Calculated properties

Ni₂Si₃ in Pnma by r²SCAN → magnetization M 0.00 μ_B/atom
corundum-type In₂O₃ (01-12) by r²SCAN (remark: on (01−12), nearest to In and O) → r2SCAN H₂* dissociation barrier 0.31 eV, H₂ dissociation barrier starting from the gas-phase molecule at the r2SCAN level 0.19 eV, energy of the H₂ dissociation transition state with the r2SCAN functional 0.19 eV
AlInHgS₄ (101) in I-4 by r²SCAN+rVV10 → E_surf 0.66 J/m2
AlLuSi in Cmcm by r²SCAN → average volume per atom 18.4 Å^3/atom
Zr2N2S in P63/mmc by r²SCAN+rVV10 → G 80 GPa, Young's modulus E 207 GPa
ZrSiS in P4/nmm by GGA-PBEsol → calculated energy gap 0.00 eV [experiment: band gap 0 eV (tetragonal layered, metallic, no gap)]
perovskite CeSrO₃ by HSE → calculated energy gap 4.22 eV
Ruddlesden–Popper Ti₂Sr₃O₇ by r²SCAN+rVV10 → ρ_calc 5.09 g/cc, cohesive energy 6.43 eV per atom
InZr₂Sc in I4/mmm by r²SCAN → γ (most stable face and termination) 0.98 J/m2, electron work function for the energetically most favorable surface orientation and termination 3.55 eV
Sn₂InBi₃Se₈ (31-1) in C2/m by r²SCAN+rVV10 → E_surf 0.42 J/m2
Zn₂HgMg₂Se₅ in I-4m2 by r²SCAN → G 20 GPa, Young's modulus E 54 GPa
Zn₄MgTe₅ in P3m1, cobalt interstitial defect by r²SCAN+rVV10 (remark: with one Zn atom pushed out of its site) → volume change on inserting one Co atom -2.2 Å^3